DFT results

In<sub>4</sub>NAs<sub>3</sub> in No. 156; r2SCAN+SOC; volume 25.0 Å³/atom
VAu<sub>4</sub> in No. 139, -3% biaxial strain parallel to (001); r2SCAN (remark: without LO-TO splitting); top optical phonon 248 cm-1
Ba<sub>4</sub>SbBiO in No. 107; r2SCAN (remark: without LO-TO splitting); top optical phonon 235 cm-1
Eu<sub>2</sub>AgMg in No. 38; PBEsol; energy of formation -0.15 eV/atom
MgIrAgIn in No. 216; MS-B86bl; volume 17.1 Å³/atom
GaB2N2P in I-4m2, -1.5% biaxial strain in the (110) plane, other dimensions held; r2SCAN; energy relative to the unstrained cell 7.783 meV/atom; mean in-plane stress, positive in tension -8.508 GPa
NbTi<sub>2</sub>Mo<sub>3</sub> in No. 38; PBEsol; longitudinal speed of sound in a polycrystal 5.491 km/s; transverse speed of sound in a polycrystal 2.306 km/s; elastic Debye temperature 310.0 K
Si in No. 206, uniaxial [001] strain of -1.5%; r2SCANh; volume 18.0 Å³/atom; vs lab value: unstrained Si (Ia-3): volume = 18.26 Å³/atom (diffraction)
Sr<sub>2</sub>TlTaO<sub>6</sub> in No. 225; r2SCAN; density 7.597 g/cm³; mean distance to the nearest neighbour 2.184 Å; lattice constant a 8.311 Å; mean distance from the Sr site to its 12 nearest neighbours 2.940 Å
TaNi<sub>6</sub>Ga in No. 123; PBEsol (remark: without LO-TO splitting); top optical phonon 276 cm-1
MnSTe in No. 216; LDA (remark: doubtful: it includes the strain energy of another functional's geometry); energy of formation -0.60 eV/atom
W<sub>2</sub>CuPd<sub>3</sub> in No. 25; HISS; calculated band gap 0.00 eV